## stannite-type SnHgCu2Se4, (001) plane strained biaxially by -2%
r2SCAN results
a-axis length: 5.751 Å
lattice parameter c: 11.79 Å
mass density: 6.492 g/cm^3
mean nearest-neighbour distance: 2.461 Å
shortest Cu nearest-neighbour distance: 2.406 Å
maximum distance from Cu to its first-shell neighbors: 2.406 Å
measured: unstrained SnHgCu2Se4 (I-42m): a = 5.829 Å (powder X-ray diffraction); unstrained SnHgCu2Se4 (tetragonal, I-42m): density = 6.514 g/cm³ (calculated from lattice parameters, X-ray)

## Rb2AgBiBr6 (space group Fm-3m)
r2SCAN results
a-axis length: 11.28 Å
mass density: 4.478 g/cm^3
mean nearest-neighbour distance: 3.037 Å
shortest Ag nearest-neighbour distance: 2.792 Å
maximum distance from Ag to its first-shell neighbors: 2.792 Å

## C9H8BrNO (space group P-1, #2), at 8 GPa
r2SCAN+D3(BJ) results
a-axis length: 6.849 Å
b lattice parameter: 6.940 Å
lattice parameter c: 8.393 Å
mass density: 2.397 g/cm^3
mean nearest-neighbour distance: 1.175 Å
shortest C nearest-neighbour distance: 1.074 Å
measured: C9H8BrNO (P-1): a = 7.471, b = 7.526, c = 9.411 Å (298 K, X-ray diffraction, on the paper's own axes)

## Zn2Ba4PNAs2 (space group Pm, #6), (001) plane strained biaxially by -1%
r2SCAN results
a-axis length: 7.272 Å
b lattice parameter: 4.250 Å
lattice parameter c: 9.635 Å
mass density: 5.088 g/cm^3
mean nearest-neighbour distance: 2.494 Å
shortest N nearest-neighbour distance: 1.917 Å

## ordered SrTe0.75S0.25 (space group Pm-3m, #221)
PBEsol results
a-axis length: 6.481 Å
mass density: 4.668 g/cm^3
mean nearest-neighbour distance: 3.241 Å
shortest Te nearest-neighbour distance: 3.241 Å
maximum distance from Te to its first-shell neighbors: 3.241 Å

## ordered Hg0.5Cd0.5Se0.5Te0.5 (space group P3m1, #156), +1.2% [1-100] uniaxial strain
r2SCAN results
a-axis length: 4.537 Å
lattice parameter c: 14.71 Å
mass density: 6.643 g/cm^3
mean nearest-neighbour distance: 2.738 Å
shortest Cd nearest-neighbour distance: 2.710 Å
maximum distance from Cd to its first-shell neighbors: 2.858 Å

## CuMnLi14O9 (space group P3, #143)
r2SCAN results
a-axis length: 5.746 Å
lattice parameter c: 7.937 Å
mass density: 2.631 g/cm^3
mean nearest-neighbour distance: 1.898 Å
shortest Li nearest-neighbour distance: 1.860 Å
maximum distance from Li to its first-shell neighbors: 2.505 Å

## Mo3Nb2Se10 (space group Cm, #8), at 2 GPa
r2SCAN+D3(BJ) results
a-axis length: 12.60 Å
b lattice parameter: 3.344 Å
lattice parameter c: 14.88 Å
mass density: 6.952 g/cm^3
mean nearest-neighbour distance: 2.533 Å
shortest Mo nearest-neighbour distance: 2.509 Å

## CSe2 (space group Pbcn, #60)
r2SCAN+rVV10 results
a-axis length: 6.071 Å
b lattice parameter: 7.938 Å
lattice parameter c: 7.233 Å
mass density: 3.239 g/cm^3
mean nearest-neighbour distance: 1.692 Å
minimum C–neighbor distance d_min: 1.692 Å

## BaTiAs2 (space group Cmcm)
r2SCAN results
a-axis length: 4.462 Å
b lattice parameter: 18.48 Å
lattice parameter c: 5.151 Å
mass density: 5.240 g/cm^3
mean nearest-neighbour distance: 2.679 Å

## C10F8 (space group P21/c), at 1 GPa
r2SCAN+D3(BJ) results
remark: doubtful: two programs disagree under rVV10
a-axis length: 8.609 Å
lattice parameter c: 8.403 Å
relative volume variation: -7.038 %

## GeAsSe (space group Pnna, #52), (001) plane strained biaxially by +2.25%
r2SCAN+D3(BJ) results
a-axis length: 5.196 Å
b lattice parameter: 10.41 Å
lattice parameter c: 11.61 Å
mass density: 4.792 g/cm^3
mean nearest-neighbour distance: 2.405 Å
shortest Ge nearest-neighbour distance: 2.369 Å
measured: GeAsSe (Pnna): a = 5.062, b = 10.117, c = 11.687 Å (diffraction, on the paper's own axes); unstrained GeAsSe (Pnna): density = 5.03 g/cm³ (X-ray density, X-ray diffraction)

## Sn4Au2PdCo (space group C2/m, #12), (100) plane strained biaxially by -2.4%
r2SCAN results
a-axis length: 13.09 Å
b lattice parameter: 4.060 Å
lattice parameter c: 7.063 Å
mass density: 10.83 g/cm^3
mean nearest-neighbour distance: 2.642 Å
shortest Au nearest-neighbour distance: 2.750 Å

## Ni8Co4Fe (space group C2/m, #12), at 8 GPa
PBEsol results
a-axis length: 7.707 Å
b lattice parameter: 3.420 Å
lattice parameter c: 10.02 Å
mass density: 9.605 g/cm^3
mean nearest-neighbour distance: 2.412 Å
shortest Fe nearest-neighbour distance: 2.423 Å

## Ti2ZrBa3O9 (space group Pmm2, #25), at 6 GPa
r2SCAN results
a-axis length: 4.036 Å
b lattice parameter: 11.99 Å
lattice parameter c: 4.081 Å
mass density: 6.246 g/cm^3
mean nearest-neighbour distance: 2.114 Å
shortest Zr nearest-neighbour distance: 2.018 Å

## Zn3IrTa4 (space group Pmmm, #47)
r2SCAN results
a-axis length: 3.979 Å
b lattice parameter: 3.986 Å
lattice parameter c: 7.956 Å
mass density: 14.63 g/cm^3
mean nearest-neighbour distance: 2.798 Å